Calculated properties

* orthorhombic PbO: HSE12 calculated minimum direct energy gap 3.565 eV [measured: PbO (P4/nmm): smallest direct gap = 2.84 eV (300 K, optical absorption)]
* BaAg3Ga in I4mm: PBEsol DOS near EF (about ±0.2 eV) 0.515 states/eV per atom
* Co2MoTa in Cmmm: PBEsol ν_VRH 0.354, longitudinal sound velocity vl (polycrystalline) 5.455 km/s, polycrystalline shear wave velocity 2.593 km/s, θD from elastic constants 368.8 K
* V6N2O in P-31m: PBEsol (remark: without LO-TO splitting) highest Γ-point phonon frequency 673 cm-1
* IrKS2 in R-3m: SCAN DOS near EF (about ±0.2 eV) 0.196 states/eV per atom, mean Fermi velocity ⟨vF⟩ 2.151 10⁵ m/s
* SiC in Pnnm: HLE16 calculated minimum direct energy gap 2.616 eV [measured: SiC (3C, F-43m): smallest direct gap = 6.0 eV (298 K)]
* AlGaZn2Ca in I-4m2: r²SCAN electron-phonon resistivity at 300 K 10.5 μΩ cm
* Cu2Ni in I4/mmm: HSE06 lowest zone-center optical phonon frequency (negative if imaginary) 153.5 cm-1